Computed values

Compound, Symmetry, Case, Method, Result, experimental value
cubic In3O4, Fd-3m, -, DFT (PBE), density of electronic states g(E) within roughly 0.4 eV on either side of the Fermi level 0.187 states/eV per atom, -
tetragonal WMoC, I-4m2, -, SevenNet-l3i5 (machine-learned potential), cell volume per atom 12.6 A^3/atom, -
trigonal InGa2YN4, P3m1, -, GW (G0W0 from PBE), calculated band-gap energy 1.48 eV, -
D019 Ti3Al, -, uniaxially strained by +1% along [0001], DFT (LDA), cell volume per atom 15.7 A^3/atom, "unstrained Ti3Al (P63/mmc): volume = 16.72 Å³/atom (300 K, diffraction)"